Computed values

We ran SCAN+rVV10 on perovskite MgGeO<sub>3</sub> and found that its energy of formation is -2.38 eV per atom. Experiment gives MgGeO3 (phase not stated) a formation enthalpy of -1208.3 kJ/mol, or -2.5046 eV/atom (298 K).
We ran rev-vdW-DF2 on AlIn2GaPSb3 [Pm] (remark: doubtful: it includes the strain energy of another functional's geometry) and found that its energy of formation is -0.08 eV per atom.
We ran PET-OMat-S (machine-learned potential) on K<sub>2</sub>NaTlI<sub>4</sub> [P2/m, monoclinic] and found that its energy of formation is -1.33 eV per atom.
We ran OFR2 on PdCu<sub>4</sub> [I4/m, tetragonal] and found that its energy of formation is -0.06 eV per atom.
When Si3CO8 [C2] is calculated with TM, the energy of formation is -2.32 eV per atom.
We ran r2SCAN+SOC on Nb10GaGe [C2/m] (remark: doubtful: it includes the strain energy of another functional's geometry) and found that its energy of formation is -0.17 eV per atom.
We ran DFT-PBEsol on ScZr<sub>3</sub> [P-6m2, hexagonal] and found that its energy of formation is -0.01 eV per atom.
When BiY<sub>3</sub>Se<sub>6</sub> [Pm, monoclinic] is calculated with DFT (LDA), the energy of formation is -1.49 eV per atom.
We ran DFT-PBEsol on C16 Zr2Ni [I4/mcm] and found that its energy of formation is -0.35 eV per atom. In experiments on it, the formation enthalpy is -93.5 kJ/mol (by direct synthesis calorimetry).
When CaLa<sub>2</sub>HfO<sub>6</sub> [R3, rhombohedral] is calculated with SevenNet-l3i5 (machine-learned potential), the energy of formation is -3.42 eV per atom.
When Au2AgSb2Sn [P-4m2] is calculated with DFT-r2SCAN, the energy of formation is 0.04 eV per atom.
When FeGa3 [P42/mnm] is calculated with DFT (LDA) (remark: doubtful: it includes the strain energy of another functional's geometry), the energy of formation is -0.33 eV per atom. Experimentally, FeGa3 (P42/mnm) has a formation enthalpy of -99.2 kJ/mol (powder, 298 K, direct synthesis calorimetry).